Simulation summary

crystal	space group	case	functional	cell volume per atom [Å³/atom]	lab value
Ga2AlInPAs3	Pmm2	2 + 2 superlattice	r2SCAN meta-GGA	23.4	-
monoclinic VMoB3	#12	superlattice with 2/2 periodicity	r2SCAN meta-GGA	8.8	-
orthorhombic Cu2GeSTe2	#44	-	PET-OMat-S (machine-learned potential)	24.4	-
hexagonal ZrPd2Ga	#194	-	GGA-PBEsol	16.7	-
HfTiGe2O8	I-4	1 + 1 superlattice	GGA-PBEsol	9.8	-
tetragonal ordered Fe2NiAl0.5Ga0.5	#115	superlattice with 1/1 periodicity	PET-OMat-S (machine-learned potential)	11.8	-
tetragonal YPd2SiP	#107	-	r2SCAN meta-GGA	16.7	-
HfZrSiGeSe8	I-4	1 + 1 superlattice	GGA-PBEsol	22.0	-
monoclinic Co2Ni2In2BiSb	#6	superlattice with 2/2 periodicity	GGA-PBEsol	17.1	-
orthorhombic TaSi	#62	-	MACE-MPA-0 (machine-learned potential)	15.1	-
orthorhombic ordered Ba0.5Ca0.5Ag2	#51	superlattice with 2/2 periodicity	GGA-PBEsol	25.2	-
tetragonal ordered Zr0.5Ti0.5MnCoGa	#115	superlattice with 2/2 periodicity	MACE-MPA-0 (machine-learned potential)	13.6	-
Li2AuSb	F-43m	-	GGA-PBEsol	17.2	volume = 16.71 Å³/atom (diffraction)
Hf2Ni3CuGa2	P3m1	-	PET-OMat-S (machine-learned potential)	14.6	-
trigonal TaNb5	#164	-	GGA-PBEsol	17.5	-
orthorhombic BaSrCaMg	#25	superlattice with 3/3 periodicity	r2SCAN meta-GGA	45.8	-
trigonal ordered Mg0.5Zn1.5CoSn0.5Si0.5	#156	superlattice with 1/1 periodicity	GGA-PBEsol	14.7	-
tetragonal Ti2CoAl2	#107	-	r2SCAN meta-GGA	14.5	-
InSn	P-6m2	3 + 3 superlattice	r2SCAN meta-GGA	26.8	-
orthorhombic Mn2NiPdAl4	#47	superlattice with 1/1 periodicity	MACE-MPA-0 (machine-learned potential)	13.2	-
orthorhombic Ga	#63	-	PET-MAD-S 1.6 (machine-learned potential)	18.2	volume = 18.68 Å³/atom (257 K, diffraction)
tetragonal Pt2Si	#139	-	r2SCAN meta-GGA	15.5	volume = 15.49 Å³/atom (diffraction)
tetragonal ordered Mo0.5W0.5	#129	superlattice with 4/4 periodicity	EAM (force field)	15.8	-
Ba8PbGeP2	P4/mmm	2 + 2 superlattice	GGA-PBEsol	39.8	-